{"compound": "cubic ordered PbTe0.25Se0.75", "space_group": "Pm-3m, #221", "method": "DFT-PBEsol", "isotropic aggregate VS [km s⁻¹]": 1.845, "Debye temperature derived from elastic moduli [K]": 197.1}
{"compound": "cubic carbon (C)", "space_group": "Fd-3m, #227", "method": "DFT-PBEsol", "average lattice thermal conductivity at 300 K [W/mK]": 2374, "average κL at 300 K (isotopically pure) [W/mK]": 3279, "expt.": "thermal conductivity 2000 W/(m K) (diamond)"}
{"compound": "hexagonal aluminum diboride (AlB2)", "space_group": "P6/mmm, #191", "method": "DFT-PBEsol", "bulk modulus [GPa]": 189, "expt.": "bulk modulus 170 GPa"}
{"compound": "tetragonal NbZr2CN2", "space_group": "I4mm, #107", "method": "DFT-PBEsol", "elastic stiffness coefficient c33 [GPa]": 596.5, "elastic stiffness coefficient c44 [GPa]": 134.9, "Poisson's ratio (Hill)": 0.241, "longitudinal wave speed cL in a polycrystal [km s⁻¹]": 8.186, "isotropic aggregate VS [km s⁻¹]": 4.780, "Debye temperature derived from elastic moduli [K]": 696.4}
{"compound": "A-lanthanum oxide", "system": "at p = 8 GPa", "method": "DFT-PBEsol", "remark": "without LO-TO splitting", "highest optical phonon frequency at Γ [cm-1]": 461, "expt.": "La2O3 (P-3m1) at ambient pressure: highest zone-centre phonon 408 cm⁻¹ (single crystal, Raman spectroscopy)"}
{"compound": "tetragonal B2NAs", "space_group": "P-4m2, #115", "system": "(001) in-plane biaxial strain of -2%", "method": "DFT-r2SCAN", "length of lattice vector a [Å]": 2.931, "c-axis lattice parameter [Å]": 4.317, "density [g/cm^3]": 4.949, "average distance from each atom to its closest neighbor [Å]": 1.762, "minimum distance from As to its nearest neighbors [Å]": 1.966, "distance from arsenic to the furthest atom in its first coordination sphere [Å]": 1.966}
{"compound": "trigonal magnesium bismuthide", "method": "DFT-PBE", "isotropic shear modulus μ (Hill approximation) [GPa]": 13.67, "VRH-averaged elastic modulus E [GPa]": 36.52, "elastic stiffness coefficient c11 [GPa]": 60.10, "elastic stiffness coefficient c12 [GPa]": 32.39, "elastic stiffness coefficient c13 [GPa]": 19.91, "elastic stiffness coefficient c33 [GPa]": 67.92, "expt.": "shear modulus 13.4 GPa (resonant ultrasound spectroscopy), Young's modulus 36 GPa (by resonant ultrasound spectroscopy)"}
{"compound": "α-molybdenum diboride", "space_group": "P6/mmm, #191", "method": "DFT-r2SCAN", "cell volume per atom [Å³ per atom]": 9, "expt.": "volume 8.14 Å³/atom (diffraction)"}
{"compound": "CaC2-type lanthanum dicarbide", "system": "at p = 8 GPa", "method": "PET-OMat-S (machine-learned potential)", "cell volume per atom [Å³ per atom]": 16, "expt.": "LaC2 (I4/mmm) at ambient pressure: volume 16.95 Å³/atom (diffraction)"}
{"compound": "trigonal TaSiC2", "space_group": "P3m1, #156", "method": "DFT-PBEsol", "density of states within about 0.2 eV of the Fermi energy [states/eV per atom]": 0.283, "isotropic shear modulus μ (Hill approximation) [GPa]": 91.08, "VRH-averaged elastic modulus E [GPa]": 239.4, "elastic stiffness coefficient c11 [GPa]": 380.5, "elastic stiffness coefficient c12 [GPa]": 112.5, "elastic stiffness coefficient c13 [GPa]": 135.3}
{"compound": "tetragonal YScIn2N4", "space_group": "I-4m2, #119", "method": "DFT-PBEsol", "elastic stiffness coefficient c33 [GPa]": 314.5, "elastic stiffness coefficient c44 [GPa]": 117.2, "Poisson's ratio (Hill)": 0.262, "longitudinal wave speed cL in a polycrystal [km s⁻¹]": 6.788, "isotropic aggregate VS [km s⁻¹]": 3.857, "Debye temperature derived from elastic moduli [K]": 546.7}
{"compound": "tetragonal cobalt aluminide (CoAl)", "space_group": "P4/mmm, #123", "system": "keeping the TaAl lattice", "method": "DFT-PBEsol", "calculated Eg [eV]": 0.0, "expt.": "unstrained CoAl (Pm-3m): band gap 0 eV (metallic, no gap)"}
{"compound": "cubic ordered Cs0.25K0.75Br", "space_group": "Pm-3m, #221", "method": "DFT-PBE", "isotropic aggregate VS [km s⁻¹]": 1.521, "Debye temperature derived from elastic moduli [K]": 145.7}
{"compound": "alpha-MgH2", "space_group": "P42/mnm", "method": "DFT-PBEsol", "elastic stiffness coefficient c44 [GPa]": 36.66, "highest phonon frequency at q = 0 for the cell used in the calculation [cm-1]": 1485, "Poisson's ratio (Hill)": 0.240, "longitudinal wave speed cL in a polycrystal [km s⁻¹]": 8.114, "isotropic aggregate VS [km s⁻¹]": 4.745, "Debye temperature derived from elastic moduli [K]": 727.0}
{"compound": "D022 vanadium trialuminide", "system": "uniaxially strained by -2.4% along [110]", "method": "DFT-r2SCAN", "avg. Fermi velocity vF [10⁵ m/s]": 2.282, "E_strained − E_unstrained [meV per atom]": 8.717, "applied uniaxial stress (σ > 0 for tension) [GPa]": -8.330}
{"compound": "WC-type NbN", "space_group": "P-6m2", "system": "-2% biaxial strain in the (11-20) plane", "method": "PET-OMAD-S (machine-learned potential)", "cell volume per atom [Å³ per atom]": 10, "expt.": "unstrained NbN (P-6m2): volume 10.44 Å³/atom (diffraction)"}
{"compound": "hexagonal yttrium monotelluride (YTe)", "space_group": "P-6m2, #187", "method": "PET-OMAD-S (machine-learned potential)", "isotropic shear modulus μ (Hill approximation) [GPa]": 41.68, "VRH-averaged elastic modulus E [GPa]": 102.7, "elastic stiffness coefficient c11 [GPa]": 99.40, "elastic stiffness coefficient c12 [GPa]": 29.60, "elastic stiffness coefficient c13 [GPa]": 48.51, "elastic stiffness coefficient c33 [GPa]": 140.7}
{"compound": "trigonal lanthanum yttrium oxide (LaYO3)", "space_group": "P3m1, #156", "system": "at p = 6 GPa", "method": "DFT (LDA)", "average electron effective mass [m_0]": 0.99}
{"compound": "CsCl-type MgSc", "method": "DFT-r2SCAN", "cell volume per atom [Å³ per atom]": 23}
{"compound": "TiVC2", "space_group": "P4/mmm", "method": "DFT-PBEsol", "cell volume per atom [Å³ per atom]": 9}
{"compound": "NaSbF6", "space_group": "Fm-3m", "system": "at 6 GPa", "method": "rev-vdW-DF2", "calculated Eg [eV]": 5.5}
{"compound": "cubic Li2CuSb", "space_group": "F-43m, #216", "system": "uniaxially strained by -2% along [111]", "method": "PET-OMat-S (machine-learned potential)", "cell volume per atom [Å³ per atom]": 16}
{"compound": "2H-aluminum nitride", "system": "uniaxially strained by +1.2% along [1-100]", "method": "PBEsol on HSE06 bands + spin-orbit coupling", "μn (directional avg., T = 300 K) [cm²/(V s)]": 780.5, "electron mobility along the stress direction at 300 K [cm²/(V s)]": 925.0, "average electron mobility perpendicular to the stress at 300 K [cm²/(V s)]": 708.3, "orientation-averaged mobility of holes at 300 K [cm²/(V s)]": 72.59, "μh along the stress axis at 300 K [cm²/(V s)]": 31.20, "300 K mobility of holes averaged over directions perpendicular to the stress [cm²/(V s)]": 93.28, "expt.": "unstrained AlN (P63mc): electron mobility 425 cm²/(V s); unstrained AlN (wurtzite, P63mc): hole mobility 14 cm²/(V s) (highest value)"}
{"compound": "CV2", "space_group": "P-3m1", "method": "DFT-PBEsol", "length of lattice vector a [Å]": 2.859, "c-axis lattice parameter [Å]": 4.479, "density [g/cm^3]": 5.963, "average distance from each atom to its closest neighbor [Å]": 2.004, "expt.": "a = 2.906, c = 4.597 Å (Mo2C type, pseudohexagonal), density 5.75 g/cm³ (Mo2C type, x-ray)"}